DFT results

## Ag3Cu2NiSn2 (Pmm2)
PET-OMat-S (machine-learned potential) results
remark: without LO-TO splitting
top zone-centre optical mode: 183 cm⁻¹

## InGaAs2 (R-3m)
PBE+D4 results
volume per atom: 21 A^3/atom

## tetragonal Nb$_{5}$Ge$_{3}$, under biaxial strain of -3% in the (110) plane
CHGNet 0.3.0 (machine-learned potential) results
volume per atom: 17 A^3/atom

## Hf$_{2}$TiGeO$_{8}$ (P2/m)
PBEsol results
volume per atom: 11 A^3/atom

## YFe$_{6}$Ga$_{2}$Ge$_{4}$ (Cmcm)
PBE results
volume per atom: 14 A^3/atom

## Li2SbAsO6 (R-3), R-3 order with 100% unlike pairs
PBEsol results
volume per atom: 11 A^3/atom

## ordered Ga$_{0.5}$Al$_{0.5}$Sb (R3m)
PBEsol results
lowest zone-centre optic mode frequency (negative when imaginary): 44.87 cm⁻¹

## GeSi$_{2}$O$_{6}$ (C222), under biaxial strain of -1% in the (001) plane
PBEsol results
calculated minimum direct band gap: 4.633 eV

## Li$_{4}$YNbN$_{4}$ (P2/m)
PET-OMat-S (machine-learned potential) results
volume per atom: 10 A^3/atom

## ordered AlP$_{0.8}$As$_{0.2}$ (I-4), -3% (001) biaxial strain, out-of-plane dimension fixed
PBEsol results
m$_{h}$* (harmonic average over directions): 0.340 mₑ
strain energy per atom: 23.77 meV/atom
mean biaxial stress (tension positive): -6.369 GPa

## Ca$_{5}$Ga$_{2}$As$_{6}$ (Pbam), under 1 GPa
r²SCAN results
first-shell Ga bond distance (max.): 2.671 angstrom
relative volume change: -1.787 %

## CuInS$_{2}$ (P6$_{3}$/mmc)
SevenNet-0 (machine-learned potential) results
formation energy from the elements: -0.4 eV/atom
lab value: CuInS2 (I-42d): formation enthalpy = -221.7 kJ/mol

## ordered HgS$_{0.8}$Se$_{0.2}$ (Imm2)
LDA results
remark: doubtful: it includes the strain energy of another functional's geometry
formation energy from the elements: -0.2 eV/atom

## BaCoSnTe$_{4}$ (I-4)
PBE results
remark: doubtful
average DOS within approximately ±0.2 eV of the Fermi level: 0.102 states/eV per atom
spin polarization around the Fermi energy: -50.18 %

## NbN (I4$_{1}$md)
WC results
calculated band gap: 0.3 eV
lab value: NbN (Fm-3m): band gap = 0 eV (a metal, no gap)

## Sc$_{5}$Al$_{2}$N$_{7}$ (C2/m)
MACE-MPA-0 (machine-learned potential) results
volume per atom: 11 A^3/atom

## CrAlF$_{5}$ (Immm)
LDA results
net magnetization: 0.6 Bohr magnetons per atom

## Mo$_{3}$S$_{4}$Te$_{2}$, atomically thin sheet, ε = +1.6% along the shortest lattice translation, zero transverse strain
PBE0@PBE results
remark: doubtful
VBM depth below vacuum: 5.4 eV

## Nb$_{3}$Mo$_{3}$Al$_{2}$ (R32), under biaxial strain of -2% in the (0001) plane
PET-OMat-S (machine-learned potential) results
volume per atom: 16 A^3/atom

## ordered Sn$_{0.5}$Ge$_{0.5}$O$_{2}$ (Cmmm), under biaxial strain of -3% in the (010) plane
PBE results
m$_{h}$* (harmonic average over directions): 1.406 mₑ
strain energy per atom: 40.13 meV/atom
mean biaxial stress (tension positive): -20.12 GPa

## C$_{2}$Si$_{3}$ (Cm)
r²SCAN results
average DOS within approximately ±0.2 eV of the Fermi level: 0.111 states/eV per atom

## Ag2In (Amm2)
PET-OMat-S (machine-learned potential) results
volume per atom: 20 A^3/atom

## Sc$_{2}$PbSnO$_{6}$ (R3)
MACE-MPA-0 (machine-learned potential) results
formation energy from the elements: -2.6 eV/atom

## CdZn2S2Te (Imm2), on the lattice of MgZn2S2Te
PBE results
conduction-band effective mass: 0.11 mₑ

## Y3Ni6Si2 (Im-3m), -1.2% uniaxial strain along [111]
PBE results
strain energy per atom: 1.503 meV/atom

## ScAuGe (P6$_{3}$mc)
PBE results
volume per atom: 19 A^3/atom
lab value: volume = 18.34 Å³/atom (diffraction)

## In3As2Sb (Imm2)
PBE results
cell parameter a: 4.485 angstrom
lattice parameter b: 13.45 angstrom
lattice parameter c: 6.329 angstrom
density: 5.359 g/cm3
average distance from each atom to its closest neighbor: 2.709 angstrom
min. Sb–1NN distance: 2.832 angstrom

## Cd3Cu3P4 (P-42m), at 4 GPa
PBE results
relative volume change: -4.888 %

## α-NaH$_{2}$N
PBEsol+D3(BJ) results
volume per atom: 10 A^3/atom
lab value: volume = 11.79 Å³/atom (diffraction)

## Sr$_{2}$HgCrS$_{4}$ (P4/mmm), shear strain of +3% between the [001] and [100] directions
PBE results
largest on-site spin moment: 3.663 Bohr magnetons

## InGaS$_{3}$ (R-3)
PBE results
density: 4.489 g/cm3
average distance from each atom to its closest neighbor: 2.472 angstrom
cell parameter a: 6.423 angstrom
lattice parameter c: 17.44 angstrom
mean bond length between the S site and its 4 nearest neighbours: 2.580 angstrom

## β-GeBr$_{4}$
r²SCAN+D3(BJ) results
volume per atom: 34 A^3/atom
lab value: volume = 34.68 Å³/atom (93 K, diffraction)